First-principles data

We ran SevenNet-0 (machine-learned potential) on the point defect V(Y)× (site 2 of 2) in AlSc₃Y₂N₆ (space group P3m1) (36-atom cell, chemical potentials of the pure elements) and found that its formation energy E_f is 6.44 eV.
When a (110)-oriented surface of Si₂SnGe (space group P4/mmm) (film thickness 8.2 Å) is calculated with GGA-PBEsol, the WF is 4.38 eV.
When a (101̄0)-oriented surface of β-CuCl (film thickness 16.6 Å) is calculated with GGA-PBEsol, the calculated direct gap E_g,dir is 0.862 eV. Measurements on bulk CuCl (F-43m) find a band gap of 3.4 eV (4 K).
We ran WC on a (112̄0)-oriented surface of NbZrBSi (space group R3m) (film thickness 6.8 Å) and found that its near-Fermi-level density of states (DOS, window half-width ≈ 0.2 eV) is 0.769 states/eV per atom.